Within r2SCAN meta-GGA, TiBeSi (P63/mmc) is found to have a calculated density of 3.74 g/cm^3, an energy above the lowest-energy combination of other phases of 36 meV/atom, an atomization energy per atom of 4.94 eV per atom and a DOS at E_F of 0.24 per eV per atom. cubic BAs was studied in HSE06 hybrid DFT, where its calculated E_g^dir equals 4.11 eV and its bandgap calculated with spin–orbit coupling (SOC) equals 1.76 eV. As measured, BAs (F-43m) has a smallest direct gap of 4.12 eV (298 K, ellipsometry) and a band gap of 1.82 eV (cubic (zinc blende), single crystal, 300 K, UV-visible absorption). Within DD-r2SCANH with spin-orbit coupling, Mg5Te4Se (R3m, No. 160) is found to have a DD-r²SCANH E_g(min. direct) − E_g(fundamental) of 1.07 eV. Within r2SCAN meta-GGA, Zr2MoC3 (P63/mmc, No. 194) is found to have a calculated density of 7.28 g/cm^3, an energy above the lowest-energy combination of other phases of 1 meV/atom, an atomization energy per atom of 7.36 eV per atom and a DOS at E_F of 0.02 per eV per atom. Within r2SCAN meta-GGA, RhPdAuIn2 (001) (Amm2, No. 38) is found to have a ΔE_ads of undissociated H2 at the r²SCAN level of -0.29 eV. B2SeS (P21/m) was studied in HSE06 hybrid DFT, where its magnetization M equals 0.00 μB per atom. The (211) surface of RaB6 (Pm-3m) was studied in r2SCAN+rVV10, where its specific surface energy equals 2.30 J/m2. Within r2SCAN meta-GGA, Cs2NiPd29S4 (P1, No. 1) is found to have a modulus of elasticity in shear of 30 GPa and a Young's modulus (Y) of 78 GPa.